When Bi2FeAlO6 (R3) (+0.8% biaxial strain in the (11-20) plane) is calculated with GGA-PBE, the volume is 12.5 Å³ per atom.
When chalcopyrite MgSiN2 (I-42d) is calculated with GGA-PBEsol, the volume is 10.6 Å³ per atom.
When calcite-type CdCO3 (+3% (0001) biaxial strain) is calculated with rVV10, the volume is 12.0 Å³ per atom. In experiments on unstrained CdCO3 (R-3c), the volume is 11.39 Å³/atom (diffraction).
We ran PET-MAD-S 1.6 (machine-learned potential) on ordered Ba0.5Sr0.5TiO3 (Imm2) (+1.2% uniaxial strain parallel to [100]) and found that its volume is 12.6 Å³ per atom.
When Bi3Sb3Se4S2 (P3m1) is calculated with rev-vdW-DF2, the volume is 28.0 Å³ per atom.
When ordered InP0.25As0.75 (Pmm2) is calculated with GFN1-xTB (tight binding), the volume is 27.7 Å³ per atom.
We ran r²SCAN on NbV2N3 (P-6) (+0.75% (0001) biaxial strain) and found that its volume is 10.2 Å³ per atom.
When B2 AlCo (Pm-3m) (at 2.5 GPa) is calculated with revTPSS, the volume is 11.1 Å³ per atom.
We ran LDA on GaB2As3 (P3m1) and found that its volume is 16.1 Å³ per atom.
When SnTiPb2O6 (Pmm2) (-0.75% (100) biaxial strain) is calculated with GGA-PBE, the volume is 13.7 Å³ per atom.
We ran PET-OMat-S (machine-learned potential) on NbMnSi (P-62m) and found that its volume is 14.0 Å³ per atom. As measured, it has a volume of 14.07 Å³/atom (diffraction).
When Rb4Sb3Br3 (Cm) is calculated with GGA-PBEsol, the volume is 46.6 Å³ per atom.